| compound | symmetry | system | method | result | observed |
|---|---|---|---|---|---|
| monoclinic As1 Ga3 N1 Sb1 | No. 8 | (010)-oriented surface, 3.8 Å thick | r²SCAN+SOC | electron affinity 3.6 eV | - |
| orthorhombic Cr1 Cs1 I3 | No. 60 | - | PBEsol | lattice parameter a 7.952 Å; lattice constant b 13.83 Å; lattice constant c 6.693 Å | - |
| Ba2YO3F | P4/nmm | (100) surface, 10.8 Å film | r²SCAN+D3(BJ) | electron affinity 0.7 eV | - |
| FePt4Pd4 | I4/mmm | (110) surface, 17.4 Å film | optPBE-vdW | density of electronic states g(E) within roughly 0.2 eV on either side of the Fermi level 1.126 states/eV per atom; spin polarization around the Fermi energy -8.89 %; maximum site-projected spin moment 3.222 Bohr magnetons | - |
| monoclinic NaNiO$_2$ | - | - | PBEsol | density of electronic states g(E) within roughly 0.2 eV on either side of the Fermi level 0.251 states/eV per atom; mean Fermi speed 1.375 10⁵ m/s; spin polarization around the Fermi energy 87.06 %; maximum site-projected spin moment 0.701 Bohr magnetons | ordered moment = 1 μB (monoclinic Jahn-Teller distorted layered structure, powder, for Ni, neutron diffraction) |
| tetragonal Co2 Fe1 Ni2 Pt3 | No. 99 | (110)-oriented surface, 9.4 Å thick | r²SCAN+rVV10 | magnetic moment per atom 1.2 Bohr magnetons per atom | - |
| UMnO4 | Imma | Cu substituting for Mn, 1 in 4 | PBEsol | total magnetization of the cell 14 Bohr magnetons; maximum site-projected spin moment 3.945 Bohr magnetons | - |
| LiCN$_4$H$_2$O | - | B$_{\mathrm{C}}$ center in a sheet, 1 out of 4 | r2SCAN | total magnetization of the cell 1 Bohr magnetons; maximum site-projected spin moment 0.104 Bohr magnetons | - |